LiNbO3-type MgSnO<sub>3</sub> by LDA → volume 10.9 Å³ per atom
Mo3Ni2 (space group C2/m), on the lattice of Fe3Ni2 by r²SCAN (remark: without LO-TO splitting) → highest zone-center phonon frequency 384 cm⁻¹
IrAsTe (space group Pmn21), -2% biaxial strain in the (100) plane by HSE06 → volume 19.8 Å³ per atom
Sn<sub>2</sub>Pb<sub>3</sub>S<sub>2</sub>Te<sub>3</sub> (space group Cm, #8) by PBEsol → volume 29.2 Å³ per atom
SrCa<sub>3</sub>Ag<sub>6</sub>Ge<sub>2</sub> (space group R3m, #160) by r²SCAN (remark: without LO-TO splitting) → highest zone-center phonon frequency 221 cm⁻¹
Ba<sub>2</sub>SrSO<sub>6</sub> (space group Fm-3m, #225) by PBEsol → long-wavelength refractive index (mean over directions) 2.048, birefringence (extraordinary less ordinary index) 0.000
monoclinic Y<sub>2</sub>O<sub>3</sub> (space group C2/m, #12), +2.25% uniaxial strain along [100] by HSE06 → volume 13.8 Å³ per atom [measured: unstrained Y2O3 (Ia-3): volume 14.91 Å³/atom (diffraction)]
NbAuAl (space group Cmcm, #63) by r²SCAN → lattice constant a 4.437 Å, lattice constant b 7.691 Å, lattice constant c 5.875 Å, density 10.50 g/cm³, mean distance to the nearest neighbour 2.687 Å, mean distance from Nb to its 14 nearest neighbours 2.951 Å
Ni<sub>6</sub>Ge<sub>2</sub>Si (space group P-62m, #189), +2% biaxial strain in the (0001) plane by HSE06 → calculated band gap 0.00 eV
Cu2SnTe3 (space group Imm2) by LDA → lowest optical phonon at the zone centre (negative if imaginary) 45.11 cm⁻¹
TiZrC (space group P3m1, #156) by PET-OMAD-S (machine-learned potential) → lowest optical phonon at the zone centre (negative if imaginary) 219.2 cm⁻¹
GaSbO<sub>4</sub> (space group F-43m, #216) by HSE06 (remark: without LO-TO splitting) → highest zone-center phonon frequency 1033 cm⁻¹